Computed values

Crystal, Space group, System, measured, Theory, Remark, Result
AuCuFe₂O₄, #187, -, -, SCAN+rVV10, -, density of states within about 0.2 eV of the Fermi level 0.322 states/eV per atom; spin polarisation near the Fermi level -62.64 %; largest spin moment on one atom 4.105 μB
Pd₈Ga₆SnGe, #146, +0.5% biaxial strain parallel to (0001), -, DFT (r2SCAN), -, calculated band gap 0.0 eV
C₆H₈Tl₂O₄, #2, -, -, rVV10, -, volume 11 Å³ per atom
Ta₂Zn, #69, -, -, PET-MAD-S 1.6 (machine-learned potential), -, volume 17 Å³ per atom
MgSc₂Se₂S₂, #5, -, -, MACE-MPA-0+D3(BJ) (machine-learned potential), -, lowest optical phonon at the zone centre (negative if imaginary) 85.64 cm⁻¹
GeSnC, #46, at a pressure of 9 GPa, -, DFT (r2SCAN), -, lattice constant a 2.697 Å; lattice constant b 5.743 Å; lattice constant c 12.64 Å; density 6.897 g/cm³; mean distance to the nearest neighbour 1.966 Å; mean distance from the Sn site to its first shell of neighbours 2.354 Å
CuSiF₆, #148, -, -, DFT (r2SCAN), -, formation energy -2.8 eV per atom
ferroelectric LiTaO₃, -, +2.25% shear deformation between [0001] and [112̄0], unstrained LiTaO3 (R3c): smallest direct gap = 4.9 eV (298 K), PBEsol0, -, calculated smallest direct gap 5.985 eV
Ga₂B₄N₃P₃, #156, -, -, PET-MAD-S 1.6 (machine-learned potential), -, lowest optical phonon at the zone centre (negative if imaginary) 37.25 cm⁻¹
K2Li4SbAs, Pmm2, -, -, DFT (r2SCAN), -, longest distance from K to its first shell of neighbours 3.763 Å
WMn2Ni, P4/mmm, -, -, DFT-PBEsol, -, density of states within about 0.2 eV of the Fermi level 0.853 states/eV per atom; mean Fermi velocity 3.417 10⁵ m/s; spin polarisation near the Fermi level -5.63 %; shear modulus (Hill average) 128.3 GPa; Young's modulus (Hill average) 333.3 GPa; elastic constant C11 362.6 GPa
RaPtCl₆, #166, -, -, DFT-PBEsol, -, bulk modulus 24 GPa
InAgSe₂, #113, -, "InAgSe2 (I-42d): highest zone-centre phonon = 219 cm⁻¹ (single crystal, polarised far-infrared reflectivity at room temperature)", DFT (r2SCAN), without LO-TO splitting, highest zone-center phonon 184 cm⁻¹
CdHgTe₂, #123, -, -, DFT (LDA), -, elastic constant C13 33.24 GPa; elastic constant C33 135.2 GPa; elastic constant C44 16.34 GPa; Poisson's ratio (Hill average) 0.325; longitudinal speed of sound in a polycrystal 3.395 km/s; transverse speed of sound in a polycrystal 1.728 km/s
UNiSb2, P4/nmm, -, -, DFT-PBEsol, not the ground state, magnetic moment 0.4 μB per atom
MgY₂Ni₉, #160, "+1.5% biaxial strain parallel to (101̄0), zero out-of-plane strain", -, hybrid DFT (HSE06), -, calculated band gap 0.0 eV